Calculated properties

AgTaP₂O₆(P₂O₇) (P2₁2₁2₁, no. 19); derived from the study of a defect (r2SCAN, against HSE06's band edges), and from the study of self-trapping (r2SCAN, with the carrier's self-interaction removed); reaction energy for replacement of a hole by a proton -0.20 eV
NaTl₇Ti₈W₈O₄₀F₈ (Cm, no. 8); r2SCANh; formation enthalpy -2.59 eV/atom
AlTi₁₅N₁₆ (Im3̄m, no. 229); DFT (r2SCAN); rigidity modulus 203 GPa; E 495 GPa
Y11RuF36 (P1); DFT (r2SCAN); rigidity modulus 53 GPa; E 140 GPa
SrNi3Ge2 (P63/mmc); DFT (r2SCAN); formation enthalpy -0.46 eV/atom
Fe₅Ga₃Sn₂ (Cmcm, no. 63); DFT (r2SCAN); site magnetic moment (max.) 2.62 μ_B; μ0M 0.90 T; abs((N_↑ − N_↓)/(N_↑ + N_↓)) at EF 42 %; energy change from FM to the most stable non-FM ordering 21 meV per magnetic atom
Sr₂La₂O₅ (Cc, no. 9); r2SCAN+U ΔSCF, scaled to measurement; estimated lowest 4f→5d absorption energy of Ce³⁺ 2.77 eV
Bi₃GaS₆ (Cmc2₁, no. 36), neutral Bi vacancy defect (VBi), Bi-rich chemical potentials; DFT (r2SCAN); ΔEf 2.49 eV
Cu₂Sn (P4/nmm, no. 129); DFT (r2SCAN); D_calc 8.67 g/cm^3; atomization energy per atom 3.64 eV/atom; electronic DOS g(EF) 0.32 per eV per atom
SrNiTeO₆ (P312, no. 149); DFT (r2SCAN); bulk modulus B0 112 GPa
In₂SiSe (I4̄2d, no. 122); hybrid DFT (HSE06); calculated E_gap 1.06 eV
LuBeGe (P6̄m2, no. 187), (112̄2)-oriented surface; r2SCAN+rVV10; specific surface energy 1.83 J/m2
MgHg₂Se₂S (Cmc2₁, no. 36), (100)-oriented surface; r2SCAN+rVV10; electron affinity at the semilocal level 5.14 eV; semilocal ionization energy 5.96 eV
Ni₄Pb₃Si (P2₁/m, no. 11); DFT (r2SCAN); bulk modulus B0 59 GPa
LiSnP (P6₃mc, no. 186); r2SCAN+rVV10; D_calc 3.93 g/cm^3; atomization energy per atom 3.23 eV/atom
PtGeTe (P2₁3, no. 198); hybrid DFT (HSE06); calculated minimum direct band gap 0.87 eV
MgZnO₂ (P3m1, no. 156), Na substituting for Mg (NaMg); r2SCAN, against HSE06's band edges; acceptor CTL w.r.t. VBM 0.89 eV; energy separation between the deepest defect level and the nearest band edge 0.89 eV
Ho₂Te₅ (Cmcm, no. 63); rev-vdW-DF2; D_calc 7.90 g/cm^3; decomposition energy (negative if stable) 4 meV per atom; electronic DOS g(EF) 0.18 per eV per atom
Ag8Cd4PdGe3Te12Se4 (Cm); r2SCAN+rVV10; volume per atom 29.8 Å3/atom
MgCd₃Te₄ (P4̄3m, no. 215), (100)-oriented surface; DFT (r2SCAN) (remark: on (100), nearest to Cd and Te); r2SCAN E_act for surface dissociation of H₂ (gas-phase initial state) 1.457 eV; r2SCAN final-state (FS) energy of H₂ split into neighbouring adsorbates 1.07 eV; r2SCAN transition-state energy for H₂ dissociation 1.46 eV
GaAl3N4 (Pm); hybrid DFT (HSE06); calculated minimum direct band gap 4.93 eV [observed: Al0.75Ga0.25N (alloy, wurtzite, P63mc): band gap = 5.25 eV (film, 300 K, deep-UV photoluminescence)]
Ta₃Pd₂ (I4/mmm, no. 139); DFT-PBEsol; formation enthalpy -0.31 eV/atom
BaLaAlO4 (P212121); r2SCAN+U, at the ground state's structure; estimated energy of the trivalent cerium 5d state below the bottom of the conduction band 0.77 eV
MgTi₄N₅ (I4/m, no. 87); DFT (r2SCAN) (remark: 100% if the elements aren't told apart); proportion of the equilibrium particle surface occupied by the dominant facet type 66.6 %